DFT results

At the rVV10 level, Ti₂S₃Te (P3m1) shows a formation energy of -1.2 eV/atom.
At the TASK level, chalcopyrite ZnSiAs₂ (I-42d) shows a computed E_g^dir of 1.955 eV. In the lab, it shows a smallest direct gap of 2.13 eV (chalcopyrite, 300 K, A transition, pseudodirect material).
According to r²SCAN, Ti2CN (Pnnm) has a density of states within about 0.2 eV of the Fermi energy of 0.393 states/eV per atom.
At the vdW-DF3-opt2 level, 2H-ZnS (+2.25% shear strain between [1-100] and [0001]) (remark: without LO-TO splitting) shows a highest phonon wavenumber at q = 0 (without LO–TO splitting) of 333 cm^-1. When unstrained ZnS (F-43m) is measured, the highest zone-centre phonon is 276.9 cm⁻¹ (inelastic neutron scattering at room temperature).
According to HSE06, ScZnAsO (R-3m) (on the lattice of YZnAsO) has a computed VBM–CBM gap of 0.9 eV.
At the HSE06 level, CoCu₄Sn (F-43m) (remark: not the ground state) shows a lowest ω_opt(Γ) (< 0 if imaginary) of -112.4 cm^-1.
According to HSE06, La₃Al₂ (Immm) has a lowest ω_opt(Γ) (< 0 if imaginary) of -42.52 cm^-1.
At the HSE06 level, Cd₅SnS₅Te (P3m1) (on the lattice of Pb5SnS5Te) shows a computed E_g^dir of 1.609 eV.